When Cr5Se8 (C2/m, no. 12) is calculated with r2SCAN meta-GGA, the enthalpy of formation is -0.80 eV per atom. When Zr2CoNi (Fm-3m, no. 225) is calculated with r2SCAN meta-GGA, the magnetic moment is 0.04 μB per atom. When La3GaO6 (Cmc2_1, no. 36) is calculated with r²SCAN+rVV10, the cell volume per atom is 15.7 A^3/atom. We ran r²SCANh on CsAg3Se2 (C2/m, no. 12) and found that its cell volume per atom is 26.5 A^3/atom. In the lab, it shows a volume of 26.02 Å³/atom (diffraction).